stannite-type Cu2CdGeTe4, Ca atom occupying a Cu lattice site, substitution level 1/8 | HSE (remark: doubtful: it includes the strain energy of another functional's geometry) | energy of substitution: -1.2 eV
Hf8C2N3 (No. 12) | r²SCAN | cell length a: 10.56 Å | lattice parameter b: 6.464 Å | c: 5.548 Å | crystallographic density D_x: 13.10 g/cm^3 | avg. NN distance r_NN: 2.232 Å | angle between the a and c axes of the conventional cell: 91.15 °
Nb8Rh (I4/mmm) | r²SCAN+rVV10 | ΔE_f: -0.2 eV atom⁻¹
MgInSnBi, (110)-cut slab, roughly 7 angstroms thick, using the ordered phase's crystallographic axes | GGA-PBEsol | cell length a: 4.860 Å | lattice parameter b: 8.838 Å | avg. NN distance r_NN: 3.135 Å | height difference Δz between the highest and lowest atoms: 4.884 Å
strontium tellurate (SrTeO4) (No. 88), neutral O self-interstitial, 24-atom simulation cell | HSE | calculated widest band gap in the vicinity of the Fermi level: 2.886 eV | calculated HOMO-LUMO energy gap ΔE_HL: 2.886 eV
TiTa2W8 (C2/m) | EAM (force field) | lowest Γ-point phonon frequency excluding acoustic modes (imaginary reported as negative): 95.43 1/cm
Ag2Cu2Al3 (No. 160), Co atom occupying a Cu lattice site (next to 6 Al and 6 Cu), substitution level 1/8 | HSE | density of states within about 0.4 eV of the Fermi energy: 0.268 states/eV per atom
potassium lanthanum sulfide (KLaS2) (No. 166) | HISS+SOC | calculated VBM–CBM gap: 3.8 eV [expt.: KLaS2 (R-3m): band gap 3.82 eV (doped, band edge in photoluminescence excitation)]
(001) CeRu4Sn6 surface (No. 121), 9.7 Å slab | GGA-PBEsol | specific surface energy: 1.5 J m-2
(001) Rh2MoO6 surface (No. 136), 13.5 Å slab | HISS (remark: doubtful) | electron affinity χ: 3.4 eV
(100) LaCuO3 surface (No. 14), 12.8 Å slab | r²SCAN+D4 | electron affinity χ: 3.1 eV
(110) Ti4WCo3 surface (No. 123), 8.5 Å slab | r²SCAN+rVV10 | density of states within about 0.2 eV of the Fermi energy: 0.858 states/eV per atom
Pd4Au4Bi, (100) film, about 9 Å thick (on the ordered crystal's own axes), with Li for the outermost Au | HISS | density of states within about 0.2 eV of the Fermi energy: 0.353 states/eV per atom
(100) Ag2CuSnSe4 surface (No. 121), 5.7 Å slab | BEEF-vdW (remark: doubtful: it includes the strain energy of another functional's geometry) | specific surface energy: 0.4 J m-2
LaYMo2N6 (No. 6) | HSE | crystallographic density D_x: 5.238 g/cm^3 | avg. NN distance r_NN: 1.948 Å | cell length a: 5.650 Å | lattice parameter b: 3.765 Å | c: 7.926 Å | angle between the a and c axes of the conventional cell: 108.7 °
La3Zn2CdGa9 (No. 22) | BEEF-vdW | calculated VBM–CBM gap: 0.0 eV
SrAg2Zn (No. 160) | r²SCAN | cell length a: 4.581 Å | c: 16.09 Å
(010) orthorhombic iron tetraboride surface, 10.5 Å slab | GGA-PBEsol | workfunction: 5.8 eV
Mg4NbPd5 (P4/mmm), (101) surface, 8.7 Å film | GGA-PBEsol | specific surface energy: 1.7 J m-2
CdHg2SSe2 (Cmc21) | HISS | calculated VBM–CBM gap: 1.0 eV
CoRu8 (No. 12) | PET-OMat-S (machine-learned potential) | average volume per atom: 13 Å^3/atom
Rb2NaRhBr6 (No. 164) | HSE | calculated minimum vertical band gap: 3.198 eV
La3Rh2C2N3 (No. 139), Si atom occupying a C lattice site, substitution level 1/10 | HSE (remark: doubtful: it includes the strain energy of another functional's geometry) | energy of substitution: -2.3 eV
Ba3ScPb2O9 (No. 164), Cd atom occupying a Pb lattice site, substitution level 1/4 | MS0 (remark: doubtful: it includes the strain energy of another functional's geometry) | energy of substitution: 2.4 eV